Task: estimate the r2SCAN meta-GGA result for HfN (space group R-3m).
Answer: mean linear thermal expansion at 300 K in the full quasi-harmonic approximation by r2SCAN 6.6 10⁻⁶/K and share of the positive part of the expansion at 300 K that modes with a negative Grüneisen parameter cancel, by r2SCAN 0.00 %
In the lab, HfN (fcc, Fm-3m) shows a linear thermal expansion coefficient of 6.9 10⁻⁶/K.

Q: What does r2SCAN meta-GGA give for BiPO4 (space group P2_13, #198)?
A: The mean linear thermal expansion at 300 K in the full quasi-harmonic approximation by r2SCAN is 16.3 10⁻⁶/K and the share of the positive part of the expansion at 300 K that modes with a negative Grüneisen parameter cancel, by r2SCAN is 1 %.

Q: What does r2SCAN meta-GGA give for alpha-Bi2O3 (space group P21/c)?
A: The mean linear thermal expansion at 300 K in the full quasi-harmonic approximation by r2SCAN is 10.4 10⁻⁶/K and the share of the positive part of the expansion at 300 K that modes with a negative Grüneisen parameter cancel, by r2SCAN is 5 %.
When Bi2O3 (P21/c) is measured, the linear thermal expansion coefficient is 11 10⁻⁶/K (powder, 295 to 1003 K, high-temperature X-ray diffraction).

Task: estimate the r2SCAN meta-GGA result for AgCuAl2S4 (space group I-4).
Answer: mean linear thermal expansion at 300 K in the full quasi-harmonic approximation by r2SCAN 8.3 10⁻⁶/K, share of the positive part of the expansion at 300 K that modes with a negative Grüneisen parameter cancel, by r2SCAN 5 %, lowest thermal expansion in any direction at 300 K by r2SCAN 0.3 10⁻⁶/K and highest thermal expansion in any direction at 300 K by r2SCAN 11.9 10⁻⁶/K